Computed values

At the PW91 level, HfZrO4 in P-4m2 (+1.6% biaxial strain in the (001) plane) shows a theoretical band-gap energy of 4.0 eV.
According to PBEsol, NaMnO2 in P2/c, #13 has a theoretical band-gap energy of 1.3 eV.
At the HSE06 level, ZrGe3O8 in Pmmm shows a theoretical band-gap energy of 2.6 eV.
According to PBEsol, WZrS4 in P-6m2, #187 has a theoretical band-gap energy of 0.0 eV.
According to GW (G0W0@PBEsol), Ru2GeSi in P21 (+1.5% uniaxial strain along [100]) (remark: doubtful: the step to a band edge, which was taken from another method's bands, may not hold here) has a theoretical band-gap energy of 0.2 eV. In the lab, unstrained RuSi0.5Ge0.5 (alloy, P213) shows a band gap of 0.2 eV (electrical transport).
According to HSE03, CuInSn2O6 in Pmm2, #25 (+1.2% [001] uniaxial strain) has a theoretical band-gap energy of 0.0 eV.
At the LDA level, w-BN (ε = +3% along [0001], all other strain components zero) shows a theoretical band-gap energy of 4.9 eV. When unstrained BN (h-BN, P63/mmc) is measured, the band gap is 6.1 eV.
According to PBE0@PBE, ordered Ge0.25Si0.75O2 in P312, #149 has a theoretical band-gap energy of 7.4 eV.
At the HSE06 level, ordered Si0.625Ge0.375 in P-43m, #215 (under 1.5 GPa) shows a theoretical band-gap energy of 1.0 eV.
At the HSE06@PBE level, trigonal Se (-2.25% [11-20] uniaxial strain) shows a theoretical band-gap energy of 1.4 eV. When unstrained Se (P3121) is measured, the band gap is 1.74 eV.
At the HSE06@PBE level, PbZnS2 in R3m, #160 (fixed PbCdS2 cell) shows a theoretical band-gap energy of 2.0 eV.
At the r2SCAN level, inverse spinel MgGa2O4 in Imma, #74 (ε = -2.4% along [010], all other strain components zero) shows a theoretical band-gap energy of 3.7 eV.